Simulation summary

[PBE] ZnCr2O4 [I41/amd, #141]: largest spin moment on one atom = 2.941 μB
[PBE] InGa5As6 [Pmm2], Si substituting for Ga (site 1 of 3), 1 in 10: computed gap between filled and empty levels = 0.000 eV
[PBEsol] HfZrTi2O8 [I-4m2, #119], V_Ti^0 center (site 2 of 2), supercell size: 36 atoms: net spin moment of the cell = 3.999 μB, largest spin moment on one atom = 0.611 μB
[PBEsol] Na2PNbS6 [R3, #146]: computed band gap = 0.53 eV
[rVV10] stishovite (SiO2), (101) surface plane, 4.5 Å thick film: computed smallest direct gap = 5.201 eV; vs observed: bulk SiO2 (P42/mnm): optical gap 8.75 eV (single crystal, 290 K, optical absorption threshold)
[r2SCAN] BaAgAs [P63/mmc, #194], V_Ag^0 center, supercell size: 24 atoms: mean outward shift of the defect site's first shell of neighbours = 0.020 Å, largest shift of a host atom = 0.092 Å
[r2SCAN+rVV10] PbBr2 [Pnma, #62], 2D form, 3-layer-thick film: electron affinity = 4.16 eV
[PBEsol] ordered Mg0.25Zn0.75O(010) slab [Cm, #8], 8.1 Å thick film: surface energy = 1.15 J/m2
[r2SCAN+D3(BJ)] Hf3ZrTeS4Se3 [Cm, #8] (remark: doubtful): density of states within about 0.4 eV of the Fermi level = 0.064 states/eV per atom
[Buckingham (force field)] TiO2 [Pnma, #62]: volume = 17.1 Å³/atom; vs observed: TiO2 (P42/mnm): volume 10.38 Å³/atom (diffraction)
[PBEsol] Mg3NH3 [Pm-3m, #221], Cu_Mg center, substitution level 1/12: net spin moment of the cell = 0.999 μB, largest spin moment on one atom = 0.396 μB
[r2SCAN+D4] Cs6TeSF2 [Fm-3m, #225]: formation energy = -1.88 eV/atom
[r2SCAN] trirutile CoTa2O6(001) slab, 18.0 Å thick film: largest spin moment on one atom = 2.685 μB
[PBE] HfSSe [P3m1]: computed gap between filled and empty levels = 0.183 eV
[PBEsol] CrNi3 [P-6m2], (11-20) surface, 4.9 Å film (remark: doubtful): mean distance to the nearest neighbour = 2.378 Å, distance between the film's outermost nuclei = 3.658 Å, shortest distance between two atoms = 2.364 Å
[LDA] AlCu [P-6m2], (11-20) surface, 9.8 Å film: work function = 3.97 eV
[PBE] alpha-Al2O3(0001) slab, 4.3 Å thick film (remark: doubtful: it includes the strain energy of another functional's geometry): surface energy = 1.75 J/m2; vs observed: Al2O3 (R-3c): mean surface energy 1 J/m² (from equilibrium with liquid nickel, sessile drop)
[PBE+D3(BJ)] ordered W0.75Mo0.25Te2 [Pm, #6], As_Te center (site 8 of 8), substitution level 1/16: density of states within about 0.4 eV of the Fermi level = 0.308 states/eV per atom
[LDA] Cu6BrCl5 [P31m, #157]: mean electron effective mass = 0.24 m_e
[PBEsol] FeB-type TiSi [Pnma], neutral Ti-on-Si antisite, 32-atom cell, Ti-rich (remark: doubtful: it includes the strain energy of another functional's geometry): formation energy = 1.14 eV
[LDA] ordered MoS0.5Se1.5 [C2/m, #12], 2D form, 2-layer-thick film: ionization energy = 5.08 eV
[r2SCAN] SnGe [F-43m], (110) surface, 6.6 Å film, hydrogen-capped (remark: doubtful: it includes the strain energy of another functional's geometry): surface energy relative to the bulk and H2 molecules = 0.413 J/m²
[PBE] CaGa2GeTe [P63mc, #186]: elastic constant C44 = 20.02 GPa, Poisson's ratio (Hill average) = 0.241, longitudinal speed of sound in a polycrystal = 3.950 km/s, transverse speed of sound in a polycrystal = 2.307 km/s, elastic Debye temperature = 253.3 K
[PBEsol] GaBSb2 [R3m], Se substituting for Sb (next to 3 B and 1 Ga), 1 in 14: substitution energy = 0.82 eV
[PBE] NbTa2O6(10-10) slab [P-3m1, #164], 12.6 Å thick film: surface energy = 0.22 J/m2
[PBEsol] ordered Cd0.2Zn0.8Se(11-20) slab [R3m, #160], 6.1 Å thick film: electron affinity = 3.87 eV
[PBEsol] CoNi3(0001) slab [P63/mmc, #194], 8.0 Å thick film: surface energy = 2.26 J/m2
[LDA] VMoN2(10-10) slab [P-3m1, #164], 7.2 Å thick film: computed band gap = 0.00 eV
[LDA] ordered PbSe0.5Te0.5(11-20) slab [R-3m, #166], 8.9 Å thick film: electron affinity = 4.02 eV
[PBE+D3(BJ)] WSTe [P-6m2, #187], I_Te center, substitution level 1/8: lattice constant a = 3.311 Å, lattice constant c = 12.92 Å, change in volume per atom = -0.066 %
[HSE03] Ta2O5 [Cmmm, #65]: computed smallest direct gap = 3.995 eV; vs observed: Ta2O5 (Amm2): band gap 4.0 eV (powder, diffuse reflectance)
[PBEsol] LiC6 [P6/mmm, #191], Cu_Li center, -3% (0001) epitaxial strain, dopant fraction 1/6 (remark: doubtful): lattice constant c = 4.061 Å